Calculated properties

r2SCAN meta-GGA run on trigonal Cd₂CaSb₂ [P3̄m1] finished: magnetic moment per atom = 0.0 μB/atom
r2SCAN meta-GGA run on H2Si2O3 [Fdd2] finished: theoretical density = 1.74 g/cm3, E_compound − E_competing phases = 36 meV atom⁻¹, E_coh per atom = 5.13 eV atom⁻¹ [lab value: H2Si2O3 (R-3): density = 1.88 g/cm³ (293 K)]
r2SCAN+rVV10 run on orthorhombic antimony(III) fluoride [P2₁2₁2₁] finished: theoretical density = 4.82 g/cm3, E_compound − E_competing phases = 17 meV atom⁻¹, E_coh per atom = 3.86 eV atom⁻¹ [lab value: SbF3 (Ama2): cohesive energy = 352 kcal/mol (298 K); SbF3 (orthorhombic, Ama2): density = 4.38 g/cm³ (298 K)]
r2SCAN meta-GGA run on rhombohedral Ni₂La₃Ge₂P [R3̄m] finished: average volume per atom = 23 Å³/atom
r2SCAN meta-GGA run on hexagonal lithium calcium borate [P6₃/m] finished: enthalpy of formation = -2.8 eV atom⁻¹
r2SCAN meta-GGA run on trigonal ThLaN₂Br [P3m1], temperature: 300 finished: phonon thermal conductivity κph in the direction where it is highest, from the Boltzmann equation with r2SCAN at 300 K = 10.59 W/(m·K), r2SCAN BTE phonon thermal conductivity κph in the direction of poorest heat conduction at 300 K = 2.30 W/(m·K), max/min LTC anisotropy at 300 K (DFT-r2SCAN + BTE) = 4.60, direction-averaged phonon thermal conductivity of the isotopically pure crystal at 300 K from the Boltzmann transport equation with r2SCAN = 7.88 W/(m·K), average phonon broadening relative to mode frequency at 300 K from the BTE with the r2SCAN functional = 1.2 %, fraction of the phonon thermal conductivity carried by interband tunneling at 300 K (r2SCAN BTE) = 1 %
r2SCAN meta-GGA run on Mg2Pt3O8 [P63mc] finished: magnetic moment per atom = 0.0 μB/atom
r2SCAN meta-GGA run on tetragonal lithium hydroxide [P4/nmm] finished: highest Γ-point phonon frequency without LO–TO splitting = 3844 cm-1, ν (strongest IR line) = 372 cm-1, ratio of strongest-line to total infrared intensity (I_max/I_tot) = 45 %, integrated molar absorption coefficient of the strongest IR line = 445 km/mol per formula unit, volume-normalised total infrared band strength = 37.53 km/mol per Å³ [lab value: highest zone-centre phonon = 3678 cm⁻¹ (powder, infrared absorption)]
r2SCAN meta-GGA run on K2NaAlF6 [Fm-3m], temperature: 300 finished: phonon thermal conductivity κph in the direction where it is highest, from the Boltzmann equation with r2SCAN at 300 K = 1.94 W/(m·K), direction-averaged phonon thermal conductivity of the isotopically pure crystal at 300 K from the Boltzmann transport equation with r2SCAN = 1.95 W/(m·K), 4-phonon to total scattering rate ratio for heat-carrying modes (phonon BTE, r2SCAN, 300 K) = 34 %, Λ50 at 300 K (phonon BTE, r2SCAN) = 11.6 nm
a learned potential, on a structure that the potential relaxed and DFT didn't run on Nd3MgAs5 [P63/mcm] finished: volume after relaxation with a machine-learning interatomic potential instead of DFT = 21.74 Å³/atom, MLIP formation energy (MLIP-relaxed structure, no DFT relaxation) = -1.138 eV atom⁻¹, ΔE_MLIP vs. competing phases (MLIP-relaxed, not DFT-relaxed) = 159 meV atom⁻¹
r2SCAN with spin-orbit coupling run on trigonal Sb₂PoTe₂ [P3̄m1] finished: signed inversion gap at the r2SCAN level (positive if normal, negative if inverted) = -0.30 eV
rev-vdW-DF2 run on beta-titanium(III) chloride finished: average volume per atom = 24 Å³/atom [lab value: volume = 24.77 Å³/atom (diffraction)]
r2SCAN meta-GGA run on Li7Si2 [Fm-3m] finished: largest site-resolved magnetic moment = 0.07 Bohr magnetons, magnetisation μ0M = 0.07 T, modulus of the electron spin polarization P(EF) = 9 %, min(E_non-FM) − EFM = 6.2 meV per magnetic atom
r2SCAN meta-GGA run on SrBi7 [Pm-3m] finished: enthalpy of formation = -0.1 eV atom⁻¹
r2SCAN+rVV10 with independent particles and HSE06's gap, where absorption reaches 1 per μm run on monoclinic Si₃Cl₄F₄ [Cc] (remark: by direct transitions alone, 0.03 eV above the indirect gap) finished: optical absorption edge taken at α = 1 μm⁻¹ = 2.94 eV
r2SCAN meta-GGA run on hexagonal Al₃Tl₄Ge₃O₁₂Cl [P6₃] finished: theoretical density = 5.41 g/cm3, E_compound − E_competing phases = 61 meV atom⁻¹, E_coh per atom = 4.89 eV atom⁻¹
GGA-PBEsol run on trigonal PdTl₂Te₃ [P3̄m1] finished: enthalpy of formation = -0.2 eV atom⁻¹
r2SCAN meta-GGA run on Ta2WOs [P4/mmm] finished: magnetic moment per atom = 0.0 μB/atom
r2SCAN meta-GGA run on MoNiB2 [Pnma], (210) surface, no spin finished: surface energy σ = 2.5 J/m^2
HSE06 hybrid DFT run on rhombohedral ScZn₂NaO₄ [R3̄m] finished: magnetic moment per atom = 0.0 μB/atom
r2SCAN meta-GGA run on orthorhombic ThCuNaTeS₂ [Cmcm] finished: magnetic moment per atom = 0.0 μB/atom
an optimally tuned hybrid with spin-orbit coupling run on thortveitite-type In2Ge2O7 [C2/m] finished: theoretical band-gap energy = 5.1 eV [lab value: band gap = 4.43 eV]
r2SCAN with independent particles and HSE06's gap run on monoclinic NbOBrCl [C2], gap: HSE06, wavelength: 496, thickness: 500 finished: linear absorption coefficient at a wavelength of 496 nm = 0.68 per μm, theoretical maximum solar cell efficiency for a film 500 nm thick = 12.3 %, ε∞ (IPA) = 5.02
r2SCAN+rVV10 run on rhombohedral Ta₂BS₂ [R3̄m] finished: enthalpy of formation = -0.9 eV atom⁻¹